Simulation summary

When LiAcTiO<sub>4</sub> in I-4 is calculated with HSE06 hybrid DFT, the atomic volume is 14.2 Å³ per atom.
When KLiMn<sub>2</sub>O<sub>4</sub> in Cmcm is calculated with r²SCAN+U+rVV10, the atomic volume is 10.9 Å³ per atom.
We ran r²SCANh on BeIn<sub>2</sub>S<sub>4</sub> in Pnma and found that its atomic volume is 20.3 Å³ per atom.
When Ba<sub>2</sub>MnRhO<sub>6</sub> in Fm-3m is calculated with r²SCAN+U, the atomic volume is 12.8 Å³ per atom.
When BaTcP in P4/nmm is calculated with r2SCAN meta-GGA, the atomic volume is 27.8 Å³ per atom.
We ran r2SCAN meta-GGA on U2RuC2 in I4/mmm and found that its atomic volume is 14.9 Å³ per atom.
We ran r2SCAN meta-GGA on CsLiSi2 in I-42d and found that its atomic volume is 32.7 Å³ per atom.
When ordered CdBr<sub>0.75</sub>Cl<sub>1.25</sub> in P-3m1 is calculated with HSEsol, the atomic volume is 28.0 Å³ per atom.
When potassium hexachloroplumbate(IV) in P2<sub>1</sub>/c is calculated with HSEsol, the atomic volume is 29.4 Å³ per atom.
When B<sub>5</sub>P<sub>3</sub>S<sub>3</sub> in Pmm2 is calculated with r2SCAN meta-GGA, the atomic volume is 12.8 Å³ per atom.
When BiSbO<sub>3</sub> in R-3 is calculated with r2SCAN meta-GGA, the atomic volume is 16.1 Å³ per atom.
We ran r2SCAN meta-GGA on chalcopyrite AgFeSe2 in I-42d and found that its atomic volume is 24.0 Å³ per atom.
Experimentally, LiGaSi2O6 (P21/c) has a volume of 10.08 Å³/atom (250 K, diffraction). We ran r2SCAN meta-GGA on LiGaSi<sub>2</sub>O<sub>6</sub> in Aea2 and found that its atomic volume is 13.0 Å³ per atom.
Experiment gives KCuSe (P63/mmc) a volume of 24.06 Å³/atom (diffraction). We ran r2SCAN meta-GGA on KCuSe in P63/mmc and found that its atomic volume is 24.1 Å³ per atom.
We ran r2SCAN meta-GGA on Ti<sub>3</sub>NbC<sub>2</sub> in R-3m and found that its atomic volume is 13.5 Å³ per atom.
We ran HSEsol on Cs<sub>3</sub>Sr<sub>2</sub>H<sub>7</sub> in I4/mmm and found that its atomic volume is 23.9 Å³ per atom.